Simulation summary

At the DFT (LDA) level, the (110) surface of zinc-blende CuCl (F-43m) (11.2 Å film) shows a valence band maximum below the vacuum level of 5.7 eV. According to HSE06@PBE, the (101̄0) trigonal ordered Cs₀.₅Rb₀.₅Cl surface (P3̄m1, No. 164) (16.0 Å thick) has a valence band maximum below the vacuum level of 7.3 eV. According to DFT-PBEsol, the (112̄0) trigonal Ca₂NCl surface (P3̄m1, No. 164) (7.2 Å thick) has a valence band maximum below the vacuum level of 2.1 eV. According to r2SCAN+rVV10, a 2D sheet of triclinic MoTe₄Br (P1̄, No. 2) (layer count 2) has a valence band maximum below the vacuum level of 5.2 eV. According to HSE06@PBE, a 2D sheet of trigonal ZrSSe (P3m1, No. 156) (1L) (remark: doubtful) has a valence band maximum below the vacuum level of 6.3 eV. According to DFT-r2SCAN, a 2D sheet of hexagonal MoSSe (P6₃mc, No. 186) (layer count 3) (remark: doubtful) has a valence band maximum below the vacuum level of 4.0 eV. According to DFT-HSE06, a 2D sheet of monoclinic Bi₃SbTe₆ (Cm, No. 8) (layer count 2) has a valence band maximum below the vacuum level of 5.1 eV. According to HSE06@PBE, the (001) γ-SnF₂ surface (P4₁2₁2, No. 92) (6.2 Å thick) has a valence band maximum below the vacuum level of 6.6 eV. According to rev-vdW-DF2, a 2D sheet of orthorhombic lead selenide (PbSe) (Cmcm, No. 63) (layer count 3) has a valence band maximum below the vacuum level of 4.6 eV. According to HSE06@PBE, a thin (110)-oriented layer of zinc telluride (ZnTe) (~9 Å thick, outermost Te replaced by Se) has a valence band maximum below the vacuum level of 5.9 eV. According to HSEsol, the (100) orthorhombic ordered GaAs₀.₄Sb₀.₆ surface (Imm2, No. 44) (6.3 Å thick) has a valence band maximum below the vacuum level of 5.2 eV. According to DFT-PBEsol, the neutral tin vacancy in a sheet of tin selenide (SnSe₂) (biaxial strain ε∥ = +1.5%, cell size 36 atoms) has a valence band maximum below the vacuum level of 5.6 eV. At the HSE06@PBE level, the (10-10) surface of 4H-SiC (P63mc) (5.4 Å film, hydrogen-capped) shows a valence band maximum below the vacuum level of 5.7 eV. According to PBEsol+U, the (100) bronze-phase TiO₂ surface (11.5 Å thick) has a valence band maximum below the vacuum level of 7.3 eV. When TiO2 (anatase, I41/amd) is measured, the ionisation energy is 7.3 eV (valence band maximum relative to vacuum). According to DFT (LDA), a sheet of 2H-WS2 (P63/mmc) (2 layers) has a valence band maximum below the vacuum level of 5.5 eV. Experimentally, WS2 (R3m) has an ionisation energy of 5.74 eV (film, 1 layer). At the PBE+D3 level, the (110) surface of rock-salt RbBr (Fm-3m) (4.8 Å film) shows a valence band maximum below the vacuum level of 5.7 eV. According to DFT-PBEsol, a 2D sheet of ordered Mg₀.₂₅Cd₀.₂₅Hg₀.₅Br₂ has a valence band maximum below the vacuum level of 7.1 eV. At the PBE+D4 level, a sheet of InSbSe3 (R3m) (1 layer) (remark: doubtful) shows a valence band maximum below the vacuum level of 5.3 eV. According to DFT-r2SCAN, the (110) surface of rock-salt BaSe (Fm-3m) (9.3 Å film) has a valence band maximum below the vacuum level of 4.1 eV. Measurements on BaSe (cubic, Fm-3m) find an ionisation energy of 4.7 eV (298 K, photoelectric threshold). According to DFT-PBE, the (101) TlSe-type TlInTe₂ surface (8.1 Å thick) has a valence band maximum below the vacuum level of 4.6 eV. According to HSE06@PBE, the (112̄0) facet of rhombohedral lithium niobium bismuth oxide (Li₂NbBiO₆) (R3̄, No. 148) (5.2 Å thick) has a valence band maximum below the vacuum level of 8.0 eV. At the DFT (LDA) level, the (010) monoclinic ordered YSc₁.₅Al₀.₅N₃ surface (C2/m, No. 12) (14.6 Å thick) shows a valence band maximum below the vacuum level of 2.7 eV. At the DFT-PBEsol level, the (111) antifluorite Li₂Se surface (3.4 Å thick) shows a valence band maximum below the vacuum level of 4.7 eV. At the r2SCAN+rVV10 level, a 2D sheet of germanane (GeH) (P3̄m1, No. 164) (layer count 2) shows a valence band maximum below the vacuum level of 5.0 eV.